Simulation summary

With PBE, we obtain for LiInO (C2/m) (at p = 4 GPa) a V/N of 15.8 A^3/atom. With PBE, we obtain for DyNi9In2 (P4/mbm) a V/N of 13.6 A^3/atom. When TiN (Fm-3m) is measured, the volume is 9.49 Å³/atom (diffraction). With LDA, we obtain for rock-salt TiN (Fm-3m) a V/N of 9.1 A^3/atom. Calculations on NbNiAl2 (I4/mmm) with PBEsol yield a V/N of 14.2 A^3/atom. With PBE, we obtain for Ti3ZrO8 (C222) (-1.5% (010) biaxial strain) a V/N of 12.3 A^3/atom. Calculations on Tl7EuRb2 (Cmcm) with PBE+U yield a V/N of 36.2 A^3/atom. With PBE, we obtain for Pd2Pt (Cmcm) a V/N of 15.4 A^3/atom. Experiment gives TaGaSr2O6 (I4/m) a volume of 12.27 Å³/atom (298 K, diffraction). With SevenNet-l3i5+D3(BJ) (machine-learned potential), we obtain for TaGaSr2O6 (I4/m) a V/N of 12.4 A^3/atom. Calculations on ZnCdO2 (Cmmm) with MACE-MPA-0 (machine-learned potential) yield a V/N of 15.3 A^3/atom. Calculations on Zn3Pt2 (P63/mmc) with SevenNet-0 (machine-learned potential) yield a V/N of 17.6 A^3/atom. With PBEsol, we obtain for AlSc2N3 (P-3m1) (ε_[1-100] = +1%, uniaxial) a V/N of 10.3 A^3/atom. Calculations on CrWP2I2 (P-6m2) with rev-vdW-DF2 yield a V/N of 20.0 A^3/atom. With PBE+U, we obtain for EuGdP6 (C2/m) a V/N of 20.6 A^3/atom. Calculations on ZnPb4S4Se (Cm) with PET-OMat-S (machine-learned potential) yield a V/N of 27.8 A^3/atom. Calculations on Mo5W2N7 (P-6m2) with PET-MAD-S 1.6 (machine-learned potential) yield a V/N of 10.1 A^3/atom. With PBE, we obtain for Pt6Co5Fe (Cmmm) a V/N of 13.6 A^3/atom. Calculations on Fe4MnV (P-6m2) with PBEsol (remark: doubtful) yield a V/N of 11.4 A^3/atom. As measured, unstrained PVO4 (Cmcm) has a volume of 10.65 Å³/atom (diffraction). With PBE, we obtain for orthorhombic PVO4 (Cmcm) (ε_[100] = -2.4%, uniaxial) (remark: not the ground state) a V/N of 11.1 A^3/atom. In experiments on unstrained Mg2CaSb2 (P-3m1), the volume is 28.51 Å³/atom (diffraction). With LDA, we obtain for Mg2CaSb2 (P-3m1) (-1.2% (10-10) biaxial strain) a V/N of 26.5 A^3/atom. With SevenNet-0 (machine-learned potential), we obtain for CoSi (Pmmn) a V/N of 11.7 A^3/atom. With PET-MAD-S 1.6 (machine-learned potential), we obtain for Al6Cu3Pt (Pm) (ε_[001] = +2%, uniaxial) a V/N of 15.1 A^3/atom. Calculations on ZnMgO2 (P-4m2) (-2% (001) biaxial strain) with SCAN yield a V/N of 11.6 A^3/atom. Calculations on TiHfCaBaO6 (F-43m) with MACE-MPA-0+D3(BJ) (machine-learned potential) yield a V/N of 13.1 A^3/atom. Calculations on CuNi (Pmma) with RPBE yield a V/N of 11.8 A^3/atom.